Computed values

mBJ predicts that CaSc₂ZrO₆ (P2₁/c) (remark: doubtful) has a computed band gap E_g of 0.62 eV.
PBE+U gives Gd₂ZnIrO₆ (P2₁/c) a largest atomic spin magnetic moment of 6.840 μ_B.
SevenNet-l3i5 (machine-learned potential) gives Pb₃HfTi₂O₉ (P4/mmm) an atomic volume of 13.2 Å³ per atom.
DFT (PBEsol) predicts that AuFeMn₂O₆ (R3) has a density of states N(E) averaged over approximately E_F ± 0.2 eV of 0.342 states/eV per atom, a near-E_F spin polarization of 99.90 % and a largest atomic spin magnetic moment of 3.361 μ_B.
DFT (PBE) gives a sheet of SnV2S6 (on the lattice of SnPt2S6) a largest atomic spin magnetic moment of 1.014 μ_B.
BLYP predicts that a sheet of InOCl has an ionization energy of 7.34 eV.
r2SCAN+rVV10 gives NbW₃ (Ama2) a density of states N(E) averaged over approximately E_F ± 0.2 eV of 0.623 states/eV per atom.
DFT (PBE) gives AlGaZnO4 (R3m) (remark: doubtful: it includes the strain energy of another functional's geometry) a heat of formation of -2.03 eV atom⁻¹.
DFT (PBE) predicts that Fe2Co3Ni (P3m1) (+1.5% biaxial strain in the (11-20) plane) has an a of 2.532 angstrom, a lattice parameter c of 12.58 angstrom, a ρ of 8.370 g/cm³, a mean nearest-neighbour distance of 2.480 angstrom, a smallest first-neighbour distance of nickel of 2.480 angstrom and a longest Ni–X distance (X = first-shell neighbor) of 2.548 angstrom.
DFT (PBE) gives TiTaC2 (R3m) an atomic volume of 13.7 Å³ per atom.
hybrid DFT (HSE06) gives Se (P3121) a computed lowest direct bandgap of 1.136 eV. When it is measured, the smallest direct gap is 1.95 eV (at an unstated temperature).
HSE06@PBE predicts that PbHfS₃ (Pnma) (uniaxially strained by -1% along [010]) has a computed lowest direct bandgap of 2.374 eV.
PET-OMAD-S (machine-learned potential) predicts that Hg₃Zn₅S₈ (Pm) has a heat of formation of -0.57 eV atom⁻¹.
DFT (PBEsol) predicts that GeSi₂N₄ (P2₁/m) has an effective mass of electrons of 0.42 m₀.
DFT (PBEsol) predicts that SrSn₂As₂ (R3̄m) (+1.6% biaxial strain in (0001), no Poisson relaxation) has a strain-induced change in total energy of 5.362 meV/atom and a mean in-plane stress σ_∥ (positive = tensile) of 1.952 GPa.
PET-OMAD-S+D3(BJ) (machine-learned potential) gives Sb2Te2ClI (P3m1) a heat of formation of -0.43 eV atom⁻¹.
DFT (PBEsol) gives Mg₂ZnO₃ (Immm) (remark: doubtful: it includes the strain energy of another functional's geometry) a heat of formation of -2.43 eV atom⁻¹.
GFN1-xTB (tight binding) gives W₃MoS₂Se₆ (Pm) (uniaxially strained by +3% along [010]) a harmonic mean of the directional hole effective masses of 0.699 m₀, a strain-induced change in total energy of 8.001 meV/atom and a uniaxial stress σ (positive in tension) of 4.469 GPa.
MS2 gives KZnF₃ (potassium zinc fluoride) (Pm3̄m) (same cell size and shape as KCdF₃) (remark: doubtful) a harmonic mean of the directional hole effective masses of 1.486 m₀.
PBE+D3(BJ) predicts that TiMo2PtS8 (P3m1) (+2% biaxial strain in the (0001) plane) has an a of 3.292 angstrom, a lattice parameter c of 23.29 angstrom, a ρ of 5.251 g/cm³, a mean nearest-neighbour distance of 2.420 angstrom, a smallest first-neighbour distance of platinum of 2.353 angstrom and a longest Pt–X distance (X = first-shell neighbor) of 2.483 angstrom.
BLYP predicts that rock-salt zirconium nitride has an elastic stiffness coefficient c44 of 115.3 GPa, a Poisson's ratio (Voigt–Reuss–Hill average) of 0.249, a speed of sound (longitudinal, polycrystalline) of 7.776 km/s, an aggregate shear-wave velocity V_S of 4.497 km/s and an elastic Debye temperature θ_D of 638.4 K. In experiments on it, the C44 is 138 GPa (rock salt), the Poisson's ratio is 0.25 and the Debye temperature is 515 K (B1, calorimetric, computed per mole of metal atoms only, low-temperature specific heat).
DFT (PBEsol) gives sudburyite (palladium antimonide) (P63/mmc symmetry prior to optimization) an atomic volume of 20.1 Å³ per atom. In experiments on it, the volume is 20.10 Å³/atom (diffraction).
MACE-MPA-0 (machine-learned potential) predicts that Cr₃NbN₄ (P4/mmm) has a bulk modulus B of 170 GPa.
WC predicts that Pt2Ni2GeSi3 (Pm) (remark: doubtful: it includes the strain energy of another functional's geometry) has a heat of formation of -0.54 eV atom⁻¹.
DFT (PBEsol) predicts that C3Si (P-4m2) (+2% biaxial strain in the (001) plane) has a strain perpendicular to the (001) plane of -0.848 %.
DFT (PBE) gives In₃NPAs (P3m1) a heat of formation of 0.05 eV atom⁻¹.
PET-OMat-S (machine-learned potential) gives TaP (tantalum phosphide) (P6̄2m) a heat of formation of -0.30 eV atom⁻¹.
DFT (PBEsol) gives VWO₅ (I4mm) (remark: doubtful) a largest atomic spin magnetic moment of 0.000 μ_B.
PET-MAD-S 1.6 (machine-learned potential) predicts that K2NiF4-type calcium orthogermanate (pressure: 5 GPa) has an atomic volume of 11.3 Å³ per atom. As measured, Ca2GeO4 (Pnma) at ambient pressure has a volume of 14.46 Å³/atom (295 K, diffraction).
MACE-MPA-0 (machine-learned potential) gives L12 TaIr3 (Pm-3m) a speed of sound (longitudinal, polycrystalline) of 5.751 km/s, an aggregate shear-wave velocity V_S of 3.267 km/s and an elastic Debye temperature θ_D of 437.4 K.
DFT-LDA predicts that In₃GaN₄ (P6₃mc) (ε_biax = -1% in the (101̄0) plane) has a lattice parameter c of 5.487 angstrom, a ρ of 7.051 g/cm³, a mean nearest-neighbour distance of 1.999 angstrom, a smallest first-neighbour distance of gallium of 1.916 angstrom, a longest Ga–X distance (X = first-shell neighbor) of 1.950 angstrom and a strain perpendicular to the (101̄0) plane of 0.873 %.
DFT (r2SCAN) predicts that Si₃GeO₈ (Pmmm) has an a of 2.724 angstrom, a b lattice parameter of 5.989 angstrom, a lattice parameter c of 6.017 angstrom, a ρ of 4.819 g/cm³, a mean nearest-neighbour distance of 1.781 angstrom and a smallest first-neighbour distance of oxygen of 1.764 angstrom.